We ran DFT-PBEsol on a neutral Ir vacancy (V_Ir) (8-fold site) in Sc4Ir3Ag in P4/mmm, no. 123 (32-atom cell, from the pure elements) and found that its energy of formation is 2.31 eV.

When Cs5CuAs2 in R-3m is calculated with DFT-HSE06, the calculated maximum bandgap in the neighbourhood of the Fermi energy is 1.369 eV and the calculated highest occupied to lowest unoccupied eigenvalue gap is 1.369 eV.

When the (001) facet of Zr2AuC in Cmcm, no. 63 (9.3 Å film) is calculated with PET-OMat-S (machine-learned potential), the surface energy σ is 1.54 J/m².

When the (100) facet of Pt8Al in I4/mmm, no. 139 (8.3 Å film) is calculated with DFT-PBEsol, the DOS within ~0.2 eV of E_F is 1.240 states/eV per atom.

We ran GAM on Ta2WCo9 in P4/mmm, no. 123 and found that its DOS within ~0.4 eV of E_F is 1.084 states/eV per atom.

When Bi2Sb2Ga2Te9 in C2/m is calculated with r²SCAN+rVV10 (remark: doubtful: it includes the strain energy of another functional's geometry), the E_form is -0.18 eV per atom.

We ran r²SCAN+rVV10 on RbLiCdS2 in I-4m2, no. 119 and found that its calculated maximum bandgap in the neighbourhood of the Fermi energy is 2.514 eV and its calculated highest occupied to lowest unoccupied eigenvalue gap is 2.514 eV.

When a neutral In vacancy (V_In) (site 1 of 2) in ordered In0.375Ga0.625Sb in P-4m2, no. 115 (32-atom cell, from the pure elements) is calculated with DFT-r2SCAN (remark: doubtful), the energy of formation is 2.04 eV.

We ran DFT (LDA) on τ-boride Co20Al3B6 and found that its DOS within ~0.4 eV of E_F is 1.196 states/eV per atom, its electron spin polarization in an energy window around E_F is -36.98 % and its largest local spin magnetic moment μ_spin is 1.051 μB. Experimentally, it has an ordered moment of 0.6 μB (for Co, thermomagnetic measurement).

We ran DFT-r2SCAN on Ni7GaP2 in I4/mmm, no. 139 and found that its lattice constant a is 3.606 Å, its unit-cell parameter c is 17.54 Å, its density ρ is 7.899 g cm⁻³, its mean distance to the closest neighbouring atom is 2.274 Å and its shortest interatomic distance d_min is 2.195 Å.

We ran mBEEF on a neutral Cu vacancy in Co4NiCu in P-6 (36-atom cell) and found that its DOS within ~0.4 eV of E_F is 0.799 states/eV per atom, its electron spin polarization in an energy window around E_F is -63.48 % and its largest local spin magnetic moment μ_spin is 1.981 μB.

When CaMg2Y3 in P4/mmm, no. 123 is calculated with PET-OMAD-S (machine-learned potential), the second-order elastic constant C44 is 30.23 GPa, the polycrystalline Poisson's ratio ν (Hill average) is 0.261, the v_L (polycrystal) is 4.128 km s⁻¹, the isotropic aggregate V_S is 2.348 km s⁻¹ and the Debye temperature from elastic wave velocities is 251.5 K.

We ran DFT-PBEsol on MgAgSb in I-4c2, no. 120 and found that its E_form is -0.25 eV per atom.

We ran vdW-DF2 on Gd substituting for Sr in Sr2SnO4 in P42/ncm (1 in 8) and found that its calculated maximum bandgap in the neighbourhood of the Fermi energy is 2.562 eV and its calculated highest occupied to lowest unoccupied eigenvalue gap is 0.000 eV. In experiments on undoped Sr2SnO4 (Cmce), the optical gap is 4.6 eV (roughly, at an unstated temperature, by optical absorption).

When Fe substituting for B in CuBS2 in I-42d (1 in 8) is calculated with r²SCAN+rVV10, the total spin magnetic moment of the cell is 5 μB and the largest local spin magnetic moment μ_spin is 3.446 μB.

We ran DFT-HSE06 on Zr3RhGa5 in P-62m, no. 189 and found that its calculated E_g is 0.00 eV.

We ran DFT (LDA) on Cs2AgCoCl6 in P-3m1, no. 164 (remark: doubtful: it includes the strain energy of another functional's geometry) and found that its E_form is -1.31 eV per atom.

We ran DFT-PBEsol on a P dopant on an O site (P_O) (3-fold site) in La2PbSnO6 in R3, no. 146 (1 in 24) and found that its total spin magnetic moment of the cell is 1 μB and its largest local spin magnetic moment μ_spin is 0.283 μB.

We ran DFT-PBEsol on the (11-20) surface of Cd2HgO3 in R-3m (6.8 Å film) and found that its calculated E_g is 0.51 eV.

We ran DFT-r2SCAN on a vanadium dopant on a Ti site (site 1 of 4) in Ti4Pt4Ge3Si in R3m, no. 160 (1 in 12) and found that its total spin magnetic moment of the cell is 1 μB and its largest local spin magnetic moment μ_spin is 1.341 μB.

We ran DFT-HSE06 on BaY3Ru in P63/mmc, no. 194 and found that its DOS within ~0.2 eV of E_F is 0.827 states/eV per atom.

When Al2B4As3PSb2 in Cm, no. 8 is calculated with DFT-HSE06, the isotropic aggregate V_S is 4.062 km s⁻¹ and the Debye temperature from elastic wave velocities is 511.9 K.

When the (10-10) facet of LaIr in P63/mmc, no. 194 (11.5 Å film) is calculated with DFT-r2SCAN, the mean distance to the closest neighbouring atom is 2.858 Å, the slab thickness between the outermost nuclei is 9.857 Å and the shortest interatomic distance d_min is 2.746 Å.

When the (10-10) facet of Y4Ag2ZnAl in R-3m, no. 166 (7.3 Å film) is calculated with BEEF-vdW, the vacuum work function is 3.47 eV.